- CaSTe4 [Cmcm]: HSE06+D3(BJ) calculated band gap 0.0 eV
- HfVNbN₃ [I4mm, No. 107], in the HfTiNbN₃ lattice: DFT (PBE) calculated band gap 0.0 eV
- sphalerite (zinc sulfide): HSE06@PBE calculated band gap 3.4 eV; vs observed: band gap 3.68 eV (cubic, 298 K)
- beta-cristobalite silica [I4̄2d, No. 122], -1% [001] uniaxial strain: PBE0@PBE calculated band gap 8.4 eV; vs observed: unstrained SiO2 (quartz, P3121): band gap 9.0 eV (approximate)
- In₂GaN₃ [P3̄m1, No. 164]: DFT (LDA) calculated band gap 0.3 eV
- 3C-silicon carbide, uniaxial [111] strain of +4.5%, laterally clamped: GW (G0W0 from PBE) calculated band gap 2.1 eV; vs observed: unstrained SiC (cubic 3C zincblende, F-43m): band gap 2.4 eV
- ordered In₀.₅Al₀.₅P [P4̄m2, No. 115], -2.4% [100] uniaxial strain: HSE06@PBE calculated band gap 2.0 eV; vs observed: In0.5Al0.5P (zincblende random alloy, F-43m): smallest direct gap 2.6 eV (film, low-temperature optical absorption)
- In3BN4 [R-3m]: PBE0 calculated band gap 1.8 eV
- TaC₂ [P6/mmm, No. 191], in the TaB₂ lattice: SCAN calculated band gap 0.0 eV
- Sc₂GaN₃ [Immm, No. 71]: WC calculated band gap 0.8 eV
- LaAlSi [P6̄m2, No. 187], in the SrAlSi lattice: DFT (r2SCAN) calculated band gap 0.0 eV
- zinc blende boron phosphide [F4̄3m, No. 216], shear strain of +1.12% between the [110] and [001] directions: PBE+D4 calculated band gap 1.1 eV; vs observed: unstrained BP (F-43m): band gap 2.0 eV (298 K)
- LaPd₂ [P6/mmm, No. 191]: DFT (PBEsol) calculated band gap 0.0 eV
- 2H-tin disulfide [P3̄m1, No. 164], -0.5% equibiaxial strain in (0001): GW (G0W0 from LDA) calculated band gap 2.1 eV; vs observed: unstrained SnS2 (P-3m1): band gap 2.34 eV (indirect absorption edge at 5-300 K)
- AlB₂N₃ [I4̄m2, No. 119]: DFT (PBEsol) calculated band gap 3.0 eV
- BaCa₂As₂ [P3̄m1, No. 164]: DFT (PBEsol) calculated band gap 1.3 eV
- Na₂LiF₃ [Immm, No. 71]: DFT (r2SCAN) calculated band gap 7.7 eV
- B₂NP [Cm, No. 8], +0.75% [010] uniaxial strain: PBE+D3(BJ) calculated band gap 0.0 eV
- wurtzite zinc oxide, (0001) biaxial strain, ε∥ = +3.6%, ε⊥ = 0: DFT (PBEsol) calculated band gap 0.7 eV; vs observed: unstrained ZnO (P63mc): band gap 3.2 eV (bulk)
- fluorite-type strontium fluoride: vdW-DF-cx calculated band gap 7.0 eV
- GaAlN2 [P3m1]: HSEsol calculated band gap 4.1 eV
- TiTaVAl₅ [P4/mmm, No. 123]: r²SCAN+SOC calculated band gap 0.0 eV
- w-boron nitride [P6₃mc, No. 186], -1.2% equibiaxial strain in (101̄0): HSE06@PBE calculated band gap 6.5 eV; vs observed: unstrained BN (hexagonal, P63/mmc): band gap 5.97 eV (single crystal)
- Ga₂Se₃ (gallium(III) selenide) [R3̄c, No. 167]: DFT (PBE) calculated band gap 0.0 eV; vs observed: Ga2Se3 (phase not stated): band gap 1.98 eV
- ZrNbMoC2 [R3m]: DFT (PBE) calculated band gap 0.0 eV
- zinc-blende CdS [F-43m], -3.6% biaxial strain in the (001) plane, other dimensions held: GW (G0W0 from PBE) calculated band gap 2.1 eV; vs observed: unstrained CdS (β, zincblende, F-43m): band gap 2.5 eV
- KYSe2 [R-3m], on the lattice of KYS2: PBE0@PBE calculated band gap 3.2 eV
- gamma-MoC [P-6m2], -0.75% uniaxial strain along [11-20]: DFT (PBE) calculated band gap 0.0 eV; vs observed: unstrained MoC (NaCl type, Fm-3m): band gap 0 eV (a metal, no gap)
- AgCuTi₂ [P3m1, No. 156], in the AgCuAl₂ lattice: DFT (r2SCAN) calculated band gap 0.0 eV
- InBPSb [R3m], +3% biaxial strain in the (0001) plane: HSE06@PBE calculated band gap 1.0 eV
- matlockite-type SrFBr [P4/nmm]: DFT (PBE) calculated band gap 5.0 eV
- HfTiSi [F4̄3m, No. 216]: DFT (r2SCAN) calculated band gap 0.0 eV